First-principles data

We ran PET-OMAD-S (machine-learned potential) on antifluorite K2S (uniaxial strain ∥ [111]: +3%) and found that its mean atomic volume is 33.3 Å3/atom. Experimentally, unstrained K2S (Fm-3m) has a volume of 33.65 Å³/atom (diffraction).
We ran DFT-r2SCAN on As1 Ga1 S1 Se3 (No. 1) and found that its mean atomic volume is 27.0 Å3/atom.
When Al5P4As (Imm2) is calculated with DFT (LDA), the mean atomic volume is 20.5 Å3/atom.
When Cu1 N4 Zr3 (No. 139) is calculated with DFT-HSE06, the mean atomic volume is 11.6 Å3/atom.
When P1 S1 Se1 Zr2 (No. 10) is calculated with DFT (LDA), the mean atomic volume is 20.3 Å3/atom.
When delafossite CuGaO2 (R-3m) is calculated with MACE-MPA-0 (machine-learned potential), the mean atomic volume is 11.5 Å3/atom. In the lab, it shows a volume of 11.32 Å³/atom (diffraction).
We ran EAM (force field) on ZrFe4Au (F-43m) (-1% biaxial strain in the (001) plane) and found that its mean atomic volume is 13.3 Å3/atom.
We ran DFT-PBEsol on Cu1 Hf1 Ni1 Rh1 (No. 47) (biaxially strained by +1.6% in the (001) plane) and found that its mean atomic volume is 13.8 Å3/atom.
When Al1 N3 Sc1 Y1 (No. 156) (uniaxial strain ∥ [0001]: -2%) is calculated with DFT-PBEsol, the mean atomic volume is 11.1 Å3/atom.
We ran optB88-vdW on In1 Sn1 (No. 123) and found that its mean atomic volume is 29.3 Å3/atom.
We ran DFT (LDA) on NiYSe (Amm2) and found that its mean atomic volume is 17.0 Å3/atom.
When Mg5ZnO6 (P-4m2) is calculated with SevenNet-l3i5 (machine-learned potential), the mean atomic volume is 15.0 Å3/atom.
When C1 Ge7 (No. 8) is calculated with DFT-r2SCAN, the mean atomic volume is 19.9 Å3/atom.
We ran SOGGA on La1 Ni2 Si1 (No. 59) and found that its mean atomic volume is 16.7 Å3/atom. Experimentally, La1 Ni2 Si1 (R-3m) has a volume of 17.63 Å³/atom (293 K, diffraction).
When Cd2 Hg1 Mg2 Te5 (No. 160) (biaxially strained by -1.2% in the (0001) plane) is calculated with PET-OMat-S (machine-learned potential), the mean atomic volume is 35.2 Å3/atom.
When Hf2 Ti1 (No. 65) is calculated with r2SCAN+SOC, the mean atomic volume is 20.5 Å3/atom.
We ran r2SCAN+D3(BJ) on Bi1 S1 Sb1 Se1 Te1 (No. 8) (biaxially strained by +2% in the (100) plane) and found that its mean atomic volume is 30.0 Å3/atom.
We ran DFT-r2SCAN on Mn2Fe4Al3In3 (I4/mmm) and found that its mean atomic volume is 15.2 Å3/atom.
When Cl5 K2 Sc1 (No. 123) is calculated with PET-OMat-S (machine-learned potential), the mean atomic volume is 32.6 Å3/atom.
When Ga3Al3N2As4 (P3m1) is calculated with DFT-HSE06, the mean atomic volume is 18.8 Å3/atom.
When Al3 Mo1 Ni2 (No. 123) is calculated with DFT-PBEsol, the mean atomic volume is 12.8 Å3/atom.
When Al5Ga (C2) is calculated with DFT-HSE06, the mean atomic volume is 22.9 Å3/atom.
When Re1 V1 (No. 221) is calculated with mBEEF, the mean atomic volume is 13.5 Å3/atom.
We ran PET-OMat-S (machine-learned potential) on NiAu2AgIn (P3m1) and found that its mean atomic volume is 18.9 Å3/atom.
When tetragonal PbTiO3 (No. 99) (biaxially strained by +2% in the (110) plane) is calculated with DFT-PBEsol, the mean atomic volume is 13.1 Å3/atom. Experiment gives unstrained PbTiO3 (P4mm) a volume of 12.63 Å³/atom (diffraction).
We ran DFT-r2SCAN on Bi1 La1 Na2 S4 (No. 10) and found that its mean atomic volume is 24.7 Å3/atom.
When Cl1 H1 K2 O1 (No. 11) (uniaxial strain ∥ [001]: +1%) is calculated with PBEsol+D3, the mean atomic volume is 20.0 Å3/atom.
We ran DFT-PBEsol on Ge1 N1 V2 (No. 194) and found that its mean atomic volume is 11.4 Å3/atom.
When As1 Au1 C2 Ti4 (No. 187) is calculated with DFT-r2SCAN, the mean atomic volume is 13.6 Å3/atom.
We ran PET-OMat-S (machine-learned potential) on In5 N2 P1 Sb2 (No. 12) and found that its mean atomic volume is 21.1 Å3/atom.
When Fe2 Pd1 Pt1 (No. 123) (biaxially strained by +1.6% in the (001) plane) is calculated with EAM (force field), the mean atomic volume is 13.0 Å3/atom.
When O6 Ti2 W1 (No. 5) is calculated with PET-OMat-S (machine-learned potential), the mean atomic volume is 21.7 Å3/atom.